First-principles data

CeCu2Si2 (I4/mmm) by RPBE -> average volume per atom 16.8 Å³/atom; vs expt.: volume 16.59 Å³/atom (198 K, diffraction)
ceria (CeO2) by SCAN -> TO phonon frequency at Γ 257 cm⁻¹; vs expt.: zone-centre TO phonon 283 cm⁻¹ (fluorite, ceramic, F1u mode, IR reflectivity fit)
cubic Laves phase LuFe2 by HSE06+D3 -> net magnetic moment μ 1.41 Bohr magnetons per atom; vs expt.: net moment 0.967 μB/atom
BaSnS2 (P21/c), on the r2SCAN+rVV10 structure by G0W0 and the Wannier-Mott model, for the lowest exciton, which may be dark or indirect (remark: estimated for the indirect exciton, with the direct one at 2.80 eV, and with the binding by the Wannier–Mott model) -> calculated optical bandgap (E_g^opt) 2.65 eV; vs expt.: band gap 2.4 eV (monoclinic)